First-principles data

When TaMo$_3$N$_4$ in P$\bar{6}$m2 is calculated with PBEsol, the bulk modulus K is 374 GPa.
We ran PET-OMAD-S (machine-learned potential) on half-Heusler MgCuBi in F$\bar{4}$3m and found that its aggregate compressional wave velocity V$_P$ is 3.572 km s⁻¹, its isotropic aggregate V$_S$ is 1.968 km s⁻¹ and its θ$_D$ from the mean sound velocity is 236.0 K.
We ran GFN1-xTB (tight binding) on zinc-blende GaAs in F-43m (+0.75% shear strain between [110] and [001]) and found that its E$_{strain}$ is 0.145 meV atom⁻¹ and its shear stress is 0.263 GPa.
When NbRe in Cmme is calculated with revPBE, the electronic DOS in a window of about ±0.2 eV centered on the Fermi energy is 0.801 states/eV per atom and the mean Fermi velocity ⟨v$_F$⟩ is 5.193 10⁵ m/s.
We ran r2SCAN on GaAlSb$_2$ in P$\bar{4}$m2 (under biaxial strain of +2.4% in the (001) plane) and found that its lattice strain Δd/d$_0$ of the (001) planes is -2.241 %.
We ran r2SCAN on Mo$_2$RhPt in P4mm (using the Ru$_2$RhPt cell parameters) and found that its basal-plane ρλ is 7.337 10⁻¹⁶ Ω m² and its (ρλ)_c is 18.12 10⁻¹⁶ Ω m².
We ran PBEsol on hcp lithium in P6$_3$/mmc (+3% axial strain along [0001] at fixed cross-section) and found that its electronic DOS in a window of about ±0.2 eV centered on the Fermi energy is 0.489 states/eV per atom, its mean Fermi velocity ⟨v$_F$⟩ is 7.811 10⁵ m/s, its direction-averaged Drude plasma frequency is 6.494 eV, its in-plane Drude plasma frequency is 6.576 eV, its Drude plasma energy ħω_p along the c axis is 6.327 eV and its mean ρ$_0$ × λ over crystal directions is 9.786 10⁻¹⁶ Ω m². When unstrained Li (Im-3m) is measured, the plasma energy is 6.4 eV (Drude fit to optical data).
We ran PBE on L12 hafnium trialuminide and found that its atomic volume is 17 Å³ per atom.
When wurtzite beryllium oxide in P6$_3$mc is calculated with HSE06, the computed minimum direct band gap is 9.517 eV. In experiments on BeO (P63mc), the band gap is 10.59 eV (ground-state structure, not zinc-blende; at Γ).
When Zr$_2$TaC$_3$ in I4/mmm is calculated with PET-OMAD-S (machine-learned potential), the elastic tensor component C$_{44}$ is 125.2 GPa, the ν$_{VRH}$ is 0.223, the aggregate compressional wave velocity V$_P$ is 6.976 km s⁻¹, the isotropic aggregate V$_S$ is 4.163 km s⁻¹ and the θ$_D$ from the mean sound velocity is 598.8 K.
We ran PBEsol on K$_2$CuBr$_4$ in P4/mmm (remark: doubtful) and found that its atomic volume is 33 Å³ per atom.
When AuCu3-type YIn$_3$ (P = 2 GPa) is calculated with PBE, the electronic DOS in a window of about ±0.2 eV centered on the Fermi energy is 0.445 states/eV per atom.
When LuScP$_2$O$_8$ in I$\bar{4}$m2 is calculated with mBJ, the CBM effective mass is 6.09 m_0.
We ran vdW-DF-C09 on ScPt$_2$Ga in Fm$\bar{3}$m and found that its computed band gap is 0.0 eV.
We ran PET-OMat-S (machine-learned potential) on cubic rubidium hexabromostannate and found that its atomic volume is 37 Å³ per atom.
We ran LDA on vacancy-ordered double perovskite Rb2TeBr6 in Fm-3m and found that its computed minimum direct band gap is 2.134 eV.
When cubic BAs in F-43m (+0.75% biaxial strain in the (001) plane) is calculated with mBJ, the computed band gap is 1.6 eV. In the lab, unstrained BAs (cubic (zinc blende), F-43m) shows a band gap of 1.82 eV (single crystal, 300 K, UV-visible absorption).
We ran PBEsol on ScYGaN$_3$ in P3m1 (remark: without LO-TO splitting) and found that its highest optical phonon frequency at Γ is 612 cm⁻¹.
When CaSn in Cmcm is calculated with PBEsol, the ρ is 4.490 g/cc, the mean NN distance is 3.062 Å, the lattice parameter a is 4.740 Å, the cell length b is 11.45 Å, the lattice parameter c is 4.327 Å and the mean Ca-site bond distance (CN = 15) is 3.732 Å. When it is measured, a = 4.81, b = 11.54, c = 4.35 Å (base-centered orthorhombic Cmcm, single crystal, single-crystal X-ray diffraction, on the paper's own axes).
When 2H-aluminum nitride is calculated with HSE06@PBE, the computed band gap is 5.5 eV. Experiment gives AlN (P63mc) a band gap of 6.2 eV (2H, direct).
When wurtzite ZnO in P63mc (+2% biaxial strain in the (0001) plane) is calculated with GW (G0W0@PBE), the computed minimum direct band gap is 1.855 eV. Measurements on unstrained ZnO (P63mc) find a band gap of 3.37 eV (powder, 10 K, photoluminescence).
When Sr$_4$SO$_3$ in Pm$\bar{3}$m is calculated with LAK (remark: doubtful: it includes the strain energy of another functional's geometry), the ΔH$_{mix}$ relative to SrO (Fm$\bar{3}$m) and SrS (Fm$\bar{3}$m) is 224.2 meV atom⁻¹.
When RuWMo$_2$ in Fm$\bar{3}$m is calculated with r2SCAN, the electronic DOS in a window of about ±0.2 eV centered on the Fermi energy is 1.181 states/eV per atom, the mean Fermi velocity ⟨v$_F$⟩ is 4.240 10⁵ m/s, the G$_H$ is 99.14 GPa, the VRH-averaged elastic modulus E is 267.0 GPa, the elastic tensor component C$_{11}$ is 397.3 GPa and the elastic tensor component C$_{12}$ is 236.5 GPa.
When wurtzite silicon carbide (under biaxial strain of +3% in the (0001) plane) is calculated with PBEsol, the lattice strain Δd/d$_0$ of the (0001) planes is -0.565 %.